We ran r2SCAN+D4 on HgAsO3 [P-31m] and found that its calculated least direct gap is 2.16 eV. We ran HSE06 on CaB2C4 [Amm2] and found that its calculated least direct gap is 0.33 eV, its density is 2.30 g/cm³ and its energy above competing phases is -24 meV/atom. We ran HSE06 on MoCrKS4 [Pm] and found that its calculated least direct gap is 0.37 eV. When CaTiN2 [Pmmn] is calculated with HSE06, the calculated least direct gap is 1.84 eV. When AlSiS [R-3m] is calculated with HSE06+D3, the calculated least direct gap is 2.29 eV, the density is 2.34 g/cm³ and the energy above competing phases is 55 meV/atom. When (NO2)AgF6 [R-3] is calculated with HSE06, the calculated least direct gap is 3.52 eV. When TiLiON [Pmmn] is calculated with HSE06, the calculated least direct gap is 1.67 eV. We ran HSE06 on MgTeO4 [P21/c] and found that its calculated least direct gap is 3.30 eV. We ran HSE06 on GaTlTe2 [I4/mcm] and found that its calculated least direct gap is 0.90 eV. When K2PtCl6-type K2SiH6 is calculated with HSE06, the calculated least direct gap is 3.57 eV. We ran r2SCAN+rVV10 on NbO4Cl [Pnc2] and found that its calculated least direct gap is 2.37 eV. We ran HSE06 on Al2ZnP4 [Pna21] and found that its calculated least direct gap is 2.51 eV. When GaAgSe2 [P-4m2] is calculated with HSE06, the calculated least direct gap is 0.89 eV, the density is 5.55 g/cm³ and the energy above competing phases is 34 meV/atom. As measured, GaAgSe2 (I-42d) has a band gap of 1.8 eV. As measured, GaAgSe2 (chalcopyrite, I-42d) has a density of 5.84 g/cm³ (X-ray). When BaMgB2O5 [C2] is calculated with HSE06, the calculated least direct gap is 6.64 eV. We ran HSE06 on Ca3Co(CN)3 [R-3c] and found that its calculated least direct gap is 1.02 eV. When Cs2MnTe2 [Ibam] is calculated with HSE06, the calculated least direct gap is 3.35 eV. We ran r2SCAN on KB5C [P4/nmm] and found that its calculated least direct gap is 1.16 eV. We ran HSE06 on NiY6I10 [P-1] and found that its calculated least direct gap is 0.98 eV. We ran HSE06 on alpha-LiSiON and found that its calculated least direct gap is 7.29 eV. We ran HSE06 on ZnNaPS4 [I-4] and found that its calculated least direct gap is 3.47 eV. We ran r2SCAN+rVV10 on Mg5Li2Ge2Te8 [P-3m1] and found that its calculated least direct gap is 1.43 eV. We ran HSE06 on Rb2NiF6 [Fm-3m] and found that its calculated least direct gap is 4.69 eV. We ran HSE06 on CH2ClF [P21] and found that its calculated least direct gap is 7.74 eV. We ran HSE06 on Ba2KH2I3 [I4/mmm] and found that its calculated least direct gap is 3.98 eV. When Pb2Cs2O3 [I213] is calculated with r2SCAN, the calculated least direct gap is 2.09 eV. We ran HSE06 on ScAlO3 [R-3] and found that its calculated least direct gap is 6.47 eV. We ran HSE06 on In2HgS4 thiospinel and found that its calculated least direct gap is 1.73 eV, its density is 5.69 g/cm³ and its energy above competing phases is -34 meV/atom. In experiments on it, the smallest direct gap is 1.75 eV (optical reflection) and the density is 5.79 g/cm³ (spinel). When HfSeS2 [Pm] is calculated with r2SCAN+D4, the calculated least direct gap is 0.92 eV. When LaCN2F [Cmcm] is calculated with r2SCAN, the calculated least direct gap is 3.13 eV. We ran HSE06 on AgNbO2F2 [Pc] and found that its calculated least direct gap is 4.05 eV. We ran HSE06 on anti-K2NiF4-type K4OBr2 and found that its calculated least direct gap is 2.20 eV. We ran HSE06 on Ag5SbS4 [Cmc21] and found that its calculated least direct gap is 1.56 eV. Experimentally, it has a band gap of 1.62 eV (stephanite, powder, diffuse reflectance spectroscopy).